MACE-MPA-0 (machine-learned potential) predicts that tetragonal Pt₂Rh₃Al₅ [#123] has a formation energy per atom of -1.02 eV per atom.

Measurements on YNbO4 (C2/c) find a volume of 12.22 Å³/atom (diffraction). PET-OMAD-S (machine-learned potential) predicts that monoclinic YNbO₄ [#13] has an atomic volume of 12.0 Å3/atom.